| compound | symmetry | method | formation energy [eV/atom] | measured |
|---|---|---|---|---|
| alpha-BaZn2As2 | - | BEEF-vdW | -0.70 | - |
| D023 HfAl3 | I4/mmm | OFR2 | -0.42 | formation enthalpy -148 kJ/mol (give or take 0.021, at 300 K, by direct drop calorimetry) |
| L12 ErPt3 | - | GGA-PBE | -1.04 | formation enthalpy -370 kJ/mol (give or take 0.019, by direct synthesis calorimetry) |
| klockmannite copper monoselenide | - | MS2 | -0.04 | formation enthalpy -33.5 kJ/mol (powder, 298.15 K, EMF) |